Q: What does LAK give for ClIK2 (P4/mmm, no. 123)?
A: The calculated E_g is 4.74 eV.

Task: estimate the mTASK result for Br6Tl2Zr (R-3, no. 148).
Answer: calculated E_g 3.79 eV

Q: What does HSE06 give for Ni2RuW (P4/mmm, no. 123)?
A: The calculated E_g is 0.00 eV.

Task: estimate the r2SCAN result for GaInO2 (R-3m, no. 166).
Answer: calculated E_g 0.00 eV

Task: estimate the LDA result for CdGa2InZn2 (P4mm, no. 99).
Answer: calculated E_g 0.00 eV

When HfSe2 (P-3m1) is measured, the band gap is 1.22 eV (CdI2-type layered hexagonal, single crystal, 300 K, optical absorption).
Q: What does r2SCAN give for 1T-HfSe2 (P-3m1)?
A: The calculated E_g is 0.81 eV.

Task: estimate the DD-RSH-CAM result for NbO8Sr3Ta (R3m, no. 160).
Answer: calculated E_g 7.32 eV

Task: estimate the HSE06 result for Cd4OS3 (Pmn21, no. 31).
Answer: calculated E_g 1.79 eV

Task: estimate the HSE06+D3 result for S5Sc8Se6Te (P2/m, no. 10).
Answer: calculated E_g 1.85 eV

Task: estimate the HSE06 result for a (100)-oriented AuInNi2 surface (I-4m2, no. 119) (3.8 Å thick).
Answer: calculated E_g 0.00 eV

Q: What does HSE12s give for CaRb2Se4Sn2 (C2/m, no. 12)?
A: The calculated E_g is 1.12 eV.

Q: What does HISS+SOC give for a two-dimensional (2D) nanosheet of PtSe6Sn2 (C2/m, no. 12) (1 ML)?
A: The calculated E_g is 1.97 eV.

Q: What does PBEsol give for La2Y6Ag3Au (I4mm)?
A: The calculated E_g is 0.00 eV.

Q: What does PBEsol give for BaSrTiS4 (I4mm)?
A: The calculated E_g is 0.00 eV.

Q: What does HSE06 give for a (110)-oriented HgO2Zn surface (I-42d, no. 122) (3.5 Å thick)?
A: The calculated E_g is 3.17 eV.

Task: estimate the HSE06 result for Ba2MnO2S4Sr (I4/mmm, no. 139).
Answer: calculated E_g 0.00 eV

Q: What does HSE06 give for a (001)-oriented slab of GeSr (~10 Å thick, outermost Sr replaced by Ba)?
A: The calculated E_g is 0.00 eV.

Q: What does HSE06 give for a (001)-oriented layered perovskite O4RuSr2 surface (19.0 Å thick)?
A: The calculated E_g is 0.00 eV.

Q: What does HSEsol give for the (100) surface of LaAg3Al (I4mm) (8.6 Å film)?
A: The calculated E_g is 0.00 eV.

Q: What does PBEsol give for YZnFeO6 (P312)?
A: The calculated E_g is 0.00 eV.

Q: What does HSE06 give for the (100) surface of Pd2NiF8 (C2/m) (4.5 Å film) (remark: not the ground state)?
A: The calculated E_g is 0.00 eV.

Q: What does HSE06 give for a (100)-oriented BaCaTe4 surface (P4/nbm, no. 125) (10.3 Å thick)?
A: The calculated E_g is 1.70 eV.

Q: What does HSE06 give for a (10-10)-oriented slab of Ag6Ba2La (~7 Å thick ({11-20} of the parent hexagonal lattice), outermost Ag replaced by Hg)?
A: The calculated E_g is 0.00 eV.

Q: What does HSE03+SOC give for a (010)-oriented Cs2PbS4Zn2 surface (C2/m, no. 12) (4.0 Å thick)?
A: The calculated E_g is 2.71 eV.

Task: estimate the HSE06 result for a (001)-oriented Mo8Ta2W surface (C2/m, no. 12) (20.5 Å thick).
Answer: calculated E_g 0.00 eV

Q: What does HSE06 give for a (100)-oriented Ag4Cl5Na surface (I4/mmm, no. 139) (3.9 Å thick)?
A: The calculated E_g is 3.47 eV.

Task: estimate the HISS result for a (11-20)-oriented CuOSSc surface (R-3m, no. 166) (9.0 Å thick).
Answer: calculated E_g 2.63 eV

Q: What does optB88-vdW give for GeGa2Te4 (I-4)?
A: The calculated E_g is 0.17 eV.

Task: estimate the HSE06 result for antiperovskite Ca3SnO (Pm-3m).
Answer: calculated E_g 0.39 eV

Task: estimate the HSE06 result for a (11-20)-oriented Li4N2Zn surface (R-3m, no. 166) (7.2 Å thick).
Answer: calculated E_g 2.29 eV

Task: estimate the HSE06+D3 result for a two-dimensional (2D) nanosheet of Hf2PtSe3Te3 (Cm, no. 8) (1 ML) (remark: doubtful: the cells may differ in a second way, such as a distortion that only some of them made, so their differences needn't come from the stated change).
Answer: calculated E_g 0.91 eV

Task: estimate the HLE17 result for ClCsO3U (P21/m, no. 11).
Answer: calculated E_g 1.52 eV